Within DFT-PBE, monoclinic BN2Sc in C2/m is found to have a formation energy from the elements of -1.1 eV atom⁻¹.
trigonal Al2MgSi2 in P-3m1 was studied in PET-OMat-S (machine-learned potential), where its formation energy from the elements equals 0.0 eV atom⁻¹.
Within PET-MAD-S 1.6 (machine-learned potential), orthorhombic In3P2Sb in C2221 is found to have a formation energy from the elements of -0.3 eV atom⁻¹.
Within DFT-PBEsol, trigonal AlHfN2ScZr3 in P3m1 is found to have a formation energy from the elements of -1.1 eV atom⁻¹.
cubic BaO6PbSn2 in Fm-3m was studied in MACE-MPA-0 (machine-learned potential), where its formation energy from the elements equals -1.9 eV atom⁻¹.
Within PBE+D3(BJ), monoclinic AlAs4Ga3In2Sb2 in Cm is found to have a formation energy from the elements of -0.2 eV atom⁻¹.
Within DFT-PBEsol, ScAl2P3 in P-6m2 (remark: doubtful: it includes the strain energy of another functional's geometry) is found to have a formation energy from the elements of -0.7 eV atom⁻¹.
Within PBE+D3, monoclinic Hg3S2Se in Cm is found to have a formation energy from the elements of -0.2 eV atom⁻¹.
hexagonal C2SiTa in P63mc was studied in DFT-PBE, where its formation energy from the elements equals 0.1 eV atom⁻¹.
Within DFT-r2SCAN, B20 cobalt monosilicide is found to have a formation energy from the elements of -0.5 eV atom⁻¹. In experiments on it, the formation enthalpy is -100.8 kJ/mol, or -0.5224 eV/atom (298 K).
Within DFT-PBE, rhombohedral Pb2SSe in R-3m is found to have a formation energy from the elements of -0.6 eV atom⁻¹.
monoclinic Bi4BrI3Se4 in Pm was studied in DFT-PBEsol, where its formation energy from the elements equals -0.5 eV atom⁻¹.
Within DFT-r2SCAN, SnSi5 in P2/m is found to have a formation energy from the elements of 0.1 eV atom⁻¹.
zinc-blende gallium(III) phosphide in F-43m was studied in PET-MAD-S 1.6 (machine-learned potential), where its formation energy from the elements equals -0.5 eV atom⁻¹. When it is measured, the formation enthalpy is -103.2 kJ/mol (298 K, tin solution calorimetry).
Within SevenNet-0 (machine-learned potential), Pt2Pd2Al3Zn in Fmm2 (remark: doubtful) is found to have a formation energy from the elements of -0.9 eV atom⁻¹.
Within DFT-PBE, monoclinic Ga4In2PSb5 in Pm is found to have a formation energy from the elements of -0.2 eV atom⁻¹.
rhombohedral BiNi2SbY2 in R3m was studied in BLYP (remark: doubtful: it includes the strain energy of another functional's geometry), where its formation energy from the elements equals -0.7 eV atom⁻¹.
trigonal GePtSb2Te5 in P3m1 was studied in rev-vdW-DF2, where its formation energy from the elements equals -0.1 eV atom⁻¹.
Within PET-OMat-S (machine-learned potential), TaGeSi in P3212 is found to have a formation energy from the elements of -0.3 eV atom⁻¹.
Within DFT-r2SCAN, HfZr2Si3O12 in P2 is found to have a formation energy from the elements of -3.2 eV atom⁻¹.
tetragonal gallium(II) telluride in I4/mcm was studied in DFT (LDA) (remark: doubtful: it includes the strain energy of another functional's geometry), where its formation energy from the elements equals -0.2 eV atom⁻¹. When GaTe (C2/m) is measured, the formation enthalpy is -78 kJ/mol (298 K, calorimetry).
Within PET-OMat-S (machine-learned potential), trigonal CuScTe2 in P3m1 is found to have a formation energy from the elements of -0.8 eV atom⁻¹.
orthorhombic GeMoSi3W in Amm2 was studied in DFT-r2SCAN, where its formation energy from the elements equals -0.3 eV atom⁻¹.
Hf3ZrMoWN6 in R3 was studied in DFT-PBEsol, where its formation energy from the elements equals -1.1 eV atom⁻¹.
trigonal InN2Sc in P3m1 was studied in DFT-r2SCAN, where its formation energy from the elements equals -1.0 eV atom⁻¹.
Within DFT-r2SCAN, CdZnSiO4 in I212121 (remark: doubtful: it includes the strain energy of another functional's geometry) is found to have a formation energy from the elements of -2.1 eV atom⁻¹.
Within DFT (LDA), rock-salt HfC in Fm-3m is found to have a formation energy from the elements of -1.0 eV atom⁻¹. Experimentally, HfC (Fm-3m) has a formation enthalpy of -219 kJ/mol (NaCl type).
Within RPBE, TiSnS4 in Imma (remark: doubtful: it includes the strain energy of another functional's geometry) is found to have a formation energy from the elements of -0.6 eV atom⁻¹.
hexagonal AsBr2Pb2Rb in P-6m2 was studied in DFT (LDA) (remark: doubtful: it includes the strain energy of another functional's geometry), where its formation energy from the elements equals -0.9 eV atom⁻¹.
monoclinic H4NaO5P in P21/m was studied in SCAN (remark: doubtful: it includes the strain energy of another functional's geometry), where its formation energy from the elements equals -1.7 eV atom⁻¹. In experiments on H4NaO5P (Pna21), the formation enthalpy is -438.1 kcal/mol (298 K).
Within SCAN, cubic InN4Y3 in Pm-3m (remark: doubtful: it includes the strain energy of another functional's geometry) is found to have a formation energy from the elements of -1.5 eV atom⁻¹.
Within DFT-PBE, hexagonal N3Ta2Zr in P-62m is found to have a formation energy from the elements of -1.2 eV atom⁻¹.